crystal; symmetry; system; theory; remark; result; experimental value
In2Ga3P3Bi2; R3m; -; r²SCAN; -; V/N 26.9 Å3/atom; -
HfZr2SiC4; P3m1; biaxial ε∥ = -0.75%, (11-20) plane; GGA-PBEsol; doubtful; εs 22.0; -
In5Ga2P5As2; R3m; -1.5% biaxial strain in the (0001) plane; HSE; -; lowest q = 0 optical phonon frequency ν_opt (minus sign if imaginary) 31.44 cm-1; -
SrZnO2; R-3m; -2.4% biaxial strain in the (0001) plane; HSE; -; out-of-plane strain normal to (0001) 1.165 %; -
Mg5ZnO6; P-3m1; under an applied pressure of 5 GPa; r²SCAN; -; V/N 9.1 Å3/atom; -
Ta5Cu; Cmmm; -; r²SCAN; -; "density 15.74 g/cm³; average nearest-neighbour interatomic distance 2.764 Å; unit cell dimension a 4.515 Å; b 13.33 Å; c lattice constant 3.395 Å; average nearest-neighbor distance at the 8-coordinate Cu site 2.795 Å"; -
MgZn4SSe4; R3m; -; GGA-PBEsol; -; εs 9.6; -
LaLuNb2O8; Cm; +2% biaxial strain parallel to (001), zero out-of-plane strain; GGA-PBEsol; -; computed energy gap 2.78 eV; -
SnSi3; Pmmn; -2.25% biaxial strain parallel to (010), zero out-of-plane strain; GFN1-xTB (tight binding); -; "elastic strain energy 14.86 meV per atom; ⟨σ∥⟩ (tension positive) -4.549 GPa"; -
Pt5Ag3; R-3m; -; r²SCAN; -; electrical resistivity at 300 K 8.0 uOhm cm; -
MnZnSn; P4/nmm; -; HISS; not the ground state; bulk modulus B0 58 GPa; -
Ga3NAs2; I-4m2; -; LDA; -; V/N 18.1 Å3/atom; -
CdAl4As4S; R3m; +0.75% biaxial strain in the (0001) plane; GGA-PBEsol; -; V/N 23.5 Å3/atom; -
Mg4SnSiO8; F-43m; -; optB86b-vdW; -; V/N 10.5 Å3/atom; -
Ag2SiTe3; Cm; -; HSE; -; V/N 30.6 Å3/atom; -
Hf6CdAg5; Cmm2; -; r²SCAN; -; lowest q = 0 optical phonon frequency ν_opt (minus sign if imaginary) 51.97 cm-1; -
Pt3Cu2; R-3m; under an applied pressure of 12 GPa; r²SCAN; doubtful: the average over energy may be far from the value at the Fermi level itself, and can even change the other way; DOS within ~0.2 eV of EF 0.732 states/eV per atom; -
Ag2In; Cmcm; -; GGA-PBEsol; -; "EPC constant λ 0.296; electron mean free path at room temperature 17.93 nm"; -
Cu2In2Te3S; C2; -; GGA-PBEsol; without LO-TO splitting; highest phonon wavenumber at q = 0 (without LO–TO splitting) 293 cm-1; -
LuAl2Si2; P-3m1; biaxial ε∥ = -0.8%, (0001) plane; HSE; -; "DOS within ~0.2 eV of EF 0.266 states/eV per atom; elastic strain energy 1.217 meV per atom; ⟨σ∥⟩ (tension positive) -1.281 GPa"; -
HfNb2TaC4; Pmm2; -; PET-OMat-S (machine-learned potential); -; "arithmetic mean of the Voigt and Reuss shear moduli 171.7 GPa; Young's modulus (Voigt–Reuss–Hill average) 426.6 GPa; VRH Poisson's ratio 0.243; longitudinal acoustic velocity (polycrystalline average) 6.906 km s⁻¹; transverse sound velocity vt of the polycrystalline aggregate 4.026 km s⁻¹; θD from the mean sound velocity 586.8 K"; -
orthorhombic Bi2SiO5; Cmc2_1; -; r²SCAN; -; "lowest q = 0 optical phonon frequency ν_opt (minus sign if imaginary) 55.48 cm-1; one-third of the trace of the high-frequency dielectric tensor 4.551; long-wavelength index of refraction (isotropic average) 2.133"; -
SiGe; P6_3mc; biaxial ε∥ = -0.5%, (10-10) plane; GGA-PBEsol; without LO-TO splitting; highest phonon wavenumber at q = 0 (without LO–TO splitting) 410 cm-1; Si0.5Ge0.5 (diamond-type random alloy, Fd-3m): highest zone-centre phonon 490 cm⁻¹ (film, 300 K, Raman scattering)
CaZr2Ir2; I4/mmm; -; PET-OMAD-S (machine-learned potential); -; "arithmetic mean of the Voigt and Reuss shear moduli 34.64 GPa; Young's modulus (Voigt–Reuss–Hill average) 95.01 GPa; elastic stiffness c11 159.5 GPa; elastic stiffness c12 110.2 GPa; elastic stiffness c13 93.86 GPa; elastic stiffness c33 194.6 GPa"; -